Within DFT-PBEsol, chalcopyrite ZnGeP2 (I-42d) (remark: without LO-TO splitting) is found to have a top optical phonon of 388 cm⁻¹. As measured, it has a highest zone-centre phonon of 399 cm⁻¹ (optical phonon spectroscopy).

monoclinic Rb$_{2}$KTlI$_{4}$ (P2/m, monoclinic) was studied in DFT (LDA) (remark: without LO-TO splitting), where its top optical phonon equals 120 cm⁻¹.

orthorhombic RhPt$_{2}$Zn (Cmmm, orthorhombic) ((001) in-plane biaxial strain of -3%) was studied in PET-OMat-S (machine-learned potential) (remark: without LO-TO splitting), where its top optical phonon equals 238 cm⁻¹.

cubic TiNbVW (F$\bar{4}$3m, cubic) was studied in AM05 (remark: without LO-TO splitting), where its top optical phonon equals 248 cm⁻¹.

Within DFT-HSE06, tetragonal BaScGeF (P4/nmm, tetragonal) (fixed BaAlGeF cell) (remark: without LO-TO splitting) is found to have a top optical phonon of 311 cm⁻¹.

Within DFT-HSE06, tetragonal InSn (P4/mmm, tetragonal) (remark: without LO-TO splitting) is found to have a top optical phonon of 79 cm⁻¹.

Within DFT-r2SCAN, L10 FePt (P4/mmm, tetragonal) (under 12 GPa pressure) (remark: without LO-TO splitting) is found to have a top optical phonon of 269 cm⁻¹.

cubic perovskite KTaO$_{3}$ (+2.4% strain along the [001] axis, no transverse cell relaxation) was studied in DFT-PBEsol (remark: without LO-TO splitting), where its top optical phonon equals 517 cm⁻¹. When unstrained KTaO3 (Pm-3m) is measured, the highest zone-centre phonon is 543 cm⁻¹ (powder, 300 K, infrared reflectivity).

Within DFT-PBEsol, Hf2N2Se (P63/mmc) (remark: without LO-TO splitting) is found to have a top optical phonon of 633 cm⁻¹.

Within PET-OMat-S (machine-learned potential), tetragonal La$_{6}$InAgZn$_{4}$ (I4/mmm, tetragonal) (under uniaxial strain of -2.4% in the [001] direction) (remark: without LO-TO splitting) is found to have a top optical phonon of 130 cm⁻¹.

cubic Ba$_{2}$SrSO$_{6}$ (Fm$\bar{3}$m, cubic) (under 1.5 GPa pressure) was studied in DFT-PBEsol (remark: without LO-TO splitting), where its top optical phonon equals 754 cm⁻¹.

tetragonal ordered Hf$_{0.5}$Ti$_{0.5}$Zn (P4mm, tetragonal) (fixed HfTiAg$_{2}$ cell) was studied in DFT-HSE06 (remark: doubtful: differences from other cells or methods may come from unequal k-meshes, smearings or other settings; without LO-TO splitting), where its top optical phonon equals 247 cm⁻¹.